Simulation summary

LDA predicts that Sn5Si3 in P-43m has a heat of formation of 0.13 eV/atom.
PBEsol gives SbSe<sub>3</sub> in P4/mmm, #123 (shear strain of +1.8% between the [001] and [100] directions) a computed bandgap energy of 0.00 eV.
PBE+D3(BJ) gives 2H-SnS2 in P-3m1 a lattice parameter a of 3.671 Å, a cell length c of 5.797 Å, a ρ of 4.486 g/cm3, a ⟨d<sub>NN</sub>⟩ of 2.585 Å, a shortest Sn nearest-neighbour distance of 2.585 Å and a distance from tin to the furthest atom in its first coordination sphere of 2.585 Å. In experiments on SnS2 (P-3m1), a = 3.647, c = 5.899 Å (2H) and the density is 4.5 g/cm³ (hexagonal).
EAM (force field) gives Co<sub>3</sub>Cu<sub>4</sub>Pt in P3m1, #156 (ε<sub>biax</sub> = +0.8% in the (0001) plane) an atomic volume of 11.9 Å³/atom.
PBE+U predicts that Ca<sub>2</sub>MnB<sub>6</sub>O<sub>12</sub> in R-3, #148 has an atomic volume of 10.9 Å³/atom.
MACE-MPA-0 (machine-learned potential) predicts that PtPdNi<sub>2</sub>Ge<sub>4</sub> in Pm, #6 has an atomic volume of 15.3 Å³/atom.
rVV10 gives TiCoTe<sub>4</sub> in P2/m, #10 a heat of formation of -0.32 eV/atom.
PBEsol gives InGa5As6 in Pmm2 (+2.25% shear strain between [001] and [100]) a ⟨d<sub>NN</sub>⟩ of 2.460 Å, a shortest As nearest-neighbour distance of 2.443 Å and a distance from arsenic to the furthest atom in its first coordination sphere of 2.615 Å.
HSE06@PBE predicts that PbSnO3 in Amm2 has a computed bandgap energy of 2.08 eV. In experiments on PbSnO3 (Fd-3m), the band gap is 2.8 eV (powder, UV-vis diffuse reflectance).
LDA predicts that BaAl<sub>4</sub>Si<sub>3</sub> in P4/mmm, #123 (lattice fixed to that of BaMg<sub>4</sub>Si<sub>3</sub>) has an average DOS within approximately ±0.2 eV of the Fermi level of 0.363 states/eV per atom.
r2SCAN gives B8 magnesium telluride a total energy per atom referenced to the zinc-blende (B3) structure of 57.61 meV per atom.
PBEsol predicts that Pr (praseodymium) in Fm-3m, #225 has an average DOS within approximately ±0.2 eV of the Fermi level of 6.242 states/eV per atom, an average electron speed at the Fermi level of 1.440 10⁵ m/s, a spin polarization P close to the Fermi level of 68.95 %, an arithmetic mean of the Voigt and Reuss shear moduli of 20.28 GPa, a Hill-averaged Young's modulus of 47.34 GPa and a C<sub>11</sub> of 32.28 GPa. Measurements on Pr (P63/mmc) find a shear modulus of 14.7 GPa. Measurements on Pr (α, dhcp, P63/mmc) find a Young's modulus of 37.3 GPa (300 K).
GW (G0W0 from PBE) gives pyrite-type ruthenium disulphide in Pa-3, #205 (starting from the pyrite prototype) a computed E<sub>g</sub>^dir of 0.893 eV. In the lab, it shows a smallest direct gap of 1.85 eV.
HSE06 predicts that SrTi<sub>2</sub>HfO<sub>6</sub> in R32, #155 (at 6 gigapascals) has a largest atomic spin magnetic moment of 0.608 μB.
r2SCAN gives ordered CdS<sub>0.75</sub>Te<sub>0.25</sub> in P3m1, #156 (ε<sub>biax</sub> = -1.2% in the (0001) plane) a total energy per atom referenced to zero strain of 2.526 meV per atom and an average in-plane stress (tensile positive) of -1.079 GPa.
PET-OMAD-S (machine-learned potential) predicts that Ta<sub>3</sub>VC<sub>4</sub> in P2<sub>1</sub>/m, #11 has a bulk modulus of 293 GPa.
AM05 predicts that ordered InAs<sub>0.75</sub>P<sub>0.25</sub> in P-43m, #215 (under uniaxial strain of +2.25% in the [001] direction) has an atomic volume of 28.2 Å³/atom.
PBEsol predicts that Ag<sub>2</sub>PdSn in Pm, #6 (under uniaxial strain of -1% in the [001] direction) has a lattice parameter a of 5.152 Å, a lattice parameter b of 4.655 Å, a cell length c of 5.723 Å, a ρ of 10.67 g/cm3, a ⟨d<sub>NN</sub>⟩ of 2.825 Å and a shortest Sn nearest-neighbour distance of 2.791 Å.
PBE+D3(BJ) gives LiAgF<sub>4</sub> in P2<sub>1</sub>/c, #14 (at 5 gigapascals) a computed E<sub>g</sub>^dir of 1.715 eV.
rev-vdW-DF2 predicts that ordered Sn<sub>0.25</sub>Ge<sub>0.75</sub>Se in Pm, #6 (ε<sub>biax</sub> = -0.75% in the (001) plane) has a CBM effective mass of 0.22 m0.
PBE+D4 gives Cu2SbI in P3m1 an atomic volume of 25.6 Å³/atom.
PBE gives 15R-zinc(II) sulfide in R3m, #160 (ε<sub>biax</sub> = -1% in the (0001) plane) a computed bandgap energy of 2.06 eV. As measured, unstrained ZnS (phase not stated) has a band gap of 3.54 eV (300 K, direct).
PBEsol gives Pb<sub>6</sub>SeTe<sub>5</sub> in P2/m, #10 an atomic volume of 32.6 Å³/atom.
GFN1-xTB (tight binding) predicts that ordered Zr<sub>0.2</sub>Ti<sub>0.8</sub>N in Immm, #71 has an atomic volume of 9.3 Å³/atom.